Simulation summary

compound & space group & case & experiment & theory & remark & result \\
\hline
Nb5VC6 & No. 164 & - & - & DFT (PBEsol) & - & DOS within ~0.4 eV of EF 0.399 states/eV per atom; arithmetic mean of the Voigt and Reuss shear moduli 212.3 GPa; E_VRH 521.2 GPa; C11 587.5 GPa; C12 168.5 GPa; C13 203.2 GPa \\
Rb2K2Au4Se3S & No. 44 & - & - & DFT (PBEsol) & - & reciprocal of the direction-averaged inverse hole effective mass 0.759 m₀; maximum phonon frequency at Γ (simulation cell) 328.5 cm⁻¹; RbKAu2S2–RbKAu2Se2 mixing energy (Amm2 endmembers as reference) 2.522 meV/atom \\
Na3AgO2 & No. 72 & - & volume = 14.74 Å³/atom (diffraction) & r2SCAN meta-GGA & - & mean atomic volume 14 Å^3/atom \\
cubic strontium chloride & - & -2.4% [110] uniaxial strain & - & rev-vdW-DF2 & without LO-TO splitting & highest phonon wavenumber at q = 0 (without LO–TO splitting) 189 cm⁻¹ \\
Ag5AuO4 & No. 12 & - & - & r2SCAN meta-GGA & - & DOS within ~0.4 eV of EF 0.509 states/eV per atom; maximum phonon frequency at Γ (simulation cell) 591.9 cm⁻¹; Au3O2–Ag3O2 mixing energy (R-3m endmembers as reference) -15.02 meV/atom \\
Sr3ZnMg3Si2 & No. 189 & fixed Sr3ZnAl3Si2 cell & - & r2SCAN meta-GGA & - & phonon-limited in-plane resistivity ρab at 300 K 66.01 μΩ·cm; ρc (phonon-limited, 300 K) 48.76 μΩ·cm; total EPC strength λ 0.407; electron MFP at 300 K 5.532 nm \\
Lu4S3O4 & No. 38 & - & - & SCAN+rVV10 & - & mean atomic volume 16 Å^3/atom \\
SrZn3Ga & No. 107 & - & - & DFT-LDA & doubtful: it includes the strain energy of another functional's geometry & formation enthalpy -0.3 eV per atom \\
LaAlTe2 & Pm & - & - & PET-OMat-S (machine-learned potential) & - & mean atomic volume 30 Å^3/atom \\
GaAl4Sb5 & No. 44 & - & - & PET-MAD-S 1.6 (machine-learned potential) & - & mean atomic volume 29 Å^3/atom \\
Mg2CdZnSeS3 & No. 8 & - & - & r2SCAN meta-GGA & - & mean atomic volume 23 Å^3/atom \\
brownmillerite-type Sr2In2O5 & - & [100] axis strained by +1.6%, remaining dimensions unchanged & - & SG4 & - & E(ε) − E(0) 1.601 meV/atom; uniaxial stress (tension positive) 2.369 GPa \\